Computed values

Q: What does PBE+D3(BJ) give for NbMo3S7Se (space group P3m1) (+0.5% biaxial strain in the (0001) plane)?
A: The average volume per atom is 18.0 A^3/atom.

Q: What does PET-MAD-S 1.6 (machine-learned potential) give for cubic CsSnBr3?
A: The average volume per atom is 39.5 A^3/atom.

Experimentally, unstrained SiC (R3m) has a volume of 10.33 Å³/atom (diffraction).
Q: What does GFN1-xTB (tight binding) give for SiC (space group Pmm2) (+1.5% biaxial strain in the (100) plane)?
A: The average volume per atom is 11.5 A^3/atom.

Q: What does DFT-PBE give for CoPtNi2 (space group P4mm)?
A: The average volume per atom is 12.3 A^3/atom.

Task: estimate the DFT-PBEsol result for Mg2GeSiN4 (space group Pc) (+0.8% uniaxial strain along [100]).
Answer: average volume per atom 11.3 A^3/atom

As measured, unstrained Cd0.5Hg0.5O (C2/m) has a volume of 15.04 Å³/atom (diffraction).
Task: estimate the SevenNet-l3i5 (machine-learned potential) result for ordered Cd0.5Hg0.5O (space group P4/mmm) (+2.25% uniaxial strain along [100]).
Answer: average volume per atom 14.4 A^3/atom

Experiment gives unstrained IrO2 (P42/mnm) a volume of 10.68 Å³/atom (diffraction).
Task: estimate the MACE-MPA-0 (machine-learned potential) result for IrO2 (space group P42/mnm) (+1.5% biaxial strain in the (110) plane).
Answer: average volume per atom 11.3 A^3/atom

Q: What does CHGNet 0.3.0+D3(BJ) (machine-learned potential) give for AlB3N4 (space group Pmm2) (at 4 GPa)?
A: The average volume per atom is 9.0 A^3/atom.

Q: What does RPBE give for Fe2BSb (space group P21)?
A: The average volume per atom is 14.6 A^3/atom.

In the lab, MgV2O4 (Fd-3m) shows a volume of 10.66 Å³/atom (diffraction).
Task: estimate the DFT-PBE result for MgV2O4 (space group Cmcm).
Answer: average volume per atom 9.6 A^3/atom

Q: What does PW91 give for Li2Be2CTe (space group P4mm) (at 10 GPa)?
A: The average volume per atom is 11.5 A^3/atom.

Q: What does DFT-PBE give for beta-Sn3N4 (space group P63/m) (+3% uniaxial strain along [0001])?
A: The average volume per atom is 17.4 A^3/atom.

Q: What does DFT-PBEsol give for Al3Ga3N4As2 (space group Amm2)?
A: The average volume per atom is 14.8 A^3/atom.

As measured, Ca2AsI (R-3m) has a volume of 31.10 Å³/atom (diffraction).
Task: estimate the DFT-PBE result for Ca2AsI (space group R-3m).
Answer: average volume per atom 31.7 A^3/atom

Task: estimate the SevenNet-l3i5 (machine-learned potential) result for BaPI (space group Cc) (-1.2% biaxial strain in the (100) plane).
Answer: average volume per atom 37.1 A^3/atom

Q: What does PBEsol+D3(BJ) give for GaInAsSb (space group R3m)?
A: The average volume per atom is 27.5 A^3/atom.

Q: What does PET-OMat-S (machine-learned potential) give for Sr2NiCoO6 (space group P4/mmm) (-2.4% biaxial strain in the (100) plane)?
A: The average volume per atom is 11.4 A^3/atom.

Q: What does DFT-PBEsol give for SnGeSi2O8 (space group Imm2)?
A: The average volume per atom is 9.3 A^3/atom.

In experiments on ScIr2 (Fd-3m), the volume is 16.53 Å³/atom (diffraction).
Task: estimate the DFT-PBE result for C15 ScIr2.
Answer: average volume per atom 16.9 A^3/atom

In the lab, AuCd (Pm-3m) shows a volume of 18.30 Å³/atom (diffraction).
Q: What does DFT-PBE give for B2 AuCd (space group Pm-3m)?
A: The average volume per atom is 19.4 A^3/atom.

Task: estimate the DFT-PBE result for MgZn6O7 (space group Cm) (+0.5% biaxial strain in the (001) plane).
Answer: average volume per atom 12.4 A^3/atom

Q: What does rev-vdW-DF2 give for AgLiTa2S6 (space group Cmmm) (at 1.5 GPa)?
A: The average volume per atom is 19.7 A^3/atom.

Q: What does DFT-PBE give for Ti5CoSb3 (space group P63/mcm)?
A: The average volume per atom is 17.6 A^3/atom.

Q: What does MACE-MPA-0 (machine-learned potential) give for SnZrS2 (space group R-3m)?
A: The average volume per atom is 22.9 A^3/atom.

Q: What does AM05 give for PbGe2SiO8 (space group P3m1)?
A: The average volume per atom is 23.0 A^3/atom.

Task: estimate the vdW-DF2 result for ScPb2PS6 (space group Fm-3m) (at 4 GPa).
Answer: average volume per atom 22.6 A^3/atom

Measurements on YBa2Cu3O7 (Pmmm) find a volume of 13.33 Å³/atom (diffraction).
Task: estimate the DFT-PBE result for YBa2Cu3O7 (space group Pmmm).
Answer: average volume per atom 13.9 A^3/atom

Task: estimate the optB88-vdW result for wurtzite SnC (space group P63mc) (+1.5% biaxial strain in the (0001) plane).
Answer: average volume per atom 17.4 A^3/atom

Task: estimate the DFT-PBE result for Hf2NiCu (space group Amm2).
Answer: average volume per atom 16.7 A^3/atom

Q: What does DFT (LDA) give for AlTa2C3 (space group Cmcm)?
A: The average volume per atom is 10.3 A^3/atom.

In experiments on unstrained LiHg (Pm-3m), the volume is 17.76 Å³/atom (diffraction).
Task: estimate the DFT-PBE result for CsCl-type LiHg (space group Pm-3m) (+1.5% uniaxial strain along [110]).
Answer: average volume per atom 17.4 A^3/atom

Task: estimate the DFT-PBEsol result for CdSiN2 (space group R3m).
Answer: average volume per atom 12.1 A^3/atom